Within WC, Ta3W2Al5 (P4/mmm) (constrained to the Ta3W2Ru5 lattice) is found to have a mean density of states in a window of roughly ±0.2 eV centred on E_F of 0.823 states/eV per atom. CsCl-type ZnAg was studied in RPBE, where its mean density of states in a window of roughly ±0.2 eV centred on E_F equals 0.257 states/eV per atom, its Fermi velocity averaged over the Fermi surface equals 13.90 10⁵ m/s, its G_H equals 19.89 GPa, its isotropic Young's modulus in the Voigt–Reuss–Hill (VRH) scheme equals 54.94 GPa, its elastic modulus C11 equals 82.67 GPa and its elastic modulus C12 equals 74.31 GPa. Experimentally, it has a C11 of 101.9 GPa (ultrasonic pulse-echo data of Matsuo 1980). Within PBE, Li2ScTaS4 (P2/m) (-1.5% uniaxial deformation along [010]) is found to have a mean density of states in a window of roughly ±0.2 eV centred on E_F of 0.332 states/eV per atom, a strain energy of 1.662 meV atom⁻¹ and a tension-positive uniaxial stress of -2.073 GPa. TiTaO4 (Cmmm) was studied in PBE, where its mean density of states in a window of roughly ±0.2 eV centred on E_F equals 0.524 states/eV per atom, its near-E_F spin polarization equals 58.09 % and its maximum local spin moment equals 0.504 μB. Within PBE, PtPdSi2 (Pmn21) (+1.5% uniaxial deformation along [010]) is found to have a mean density of states in a window of roughly ±0.2 eV centred on E_F of 0.244 states/eV per atom. Within r2SCAN+D3(BJ), TiPtSe4 (P2/m) (P = 8 GPa) (remark: doubtful) is found to have a mean density of states in a window of roughly ±0.2 eV centred on E_F of 0.169 states/eV per atom. CoNi3Si4 (Pm) (+3% biaxial strain in the (010) plane) was studied in optB88-vdW, where its mean density of states in a window of roughly ±0.2 eV centred on E_F equals 0.306 states/eV per atom. Within PBEsol, AgAu3 (Pm-3m) (on the lattice of CuAu3) (remark: doubtful) is found to have a mean density of states in a window of roughly ±0.2 eV centred on E_F of 0.243 states/eV per atom.